Computed values

tetragonal CuAg [P4/mmm]
functional: DFT (r2SCAN)
bulk modulus: 126 GPa

ZrTi2V6 [C2/m], on the lattice of ZrTi2Nb6
functional: DFT (PBEsol)
bulk modulus: 56 GPa

cubic SnCo7 [Fm-3m]
functional: MACE-MPA-0 (machine-learned potential)
bulk modulus: 176 GPa

hexagonal WNiAs2 [P6_3/mmc], in the NiWP2 lattice
functional: hybrid DFT (HSE06)
bulk modulus: 319 GPa

trigonal ordered Cd0.125Hg0.375Zn0.5Se [P3m1]
functional: Stillinger-Weber (force field)
bulk modulus: 59 GPa

tetragonal CdPd6Sb [P4/mmm]
functional: PET-OMAD-S (machine-learned potential)
bulk modulus: 162 GPa

tetragonal ordered Sr0.8Ba0.2S [I4/mmm]
functional: DFT (PBEsol)
bulk modulus: 51 GPa

HgSe [R3m]
functional: DFT (r2SCAN)
bulk modulus: 50 GPa
measured: HgSe (F-43m): bulk modulus = 50 GPa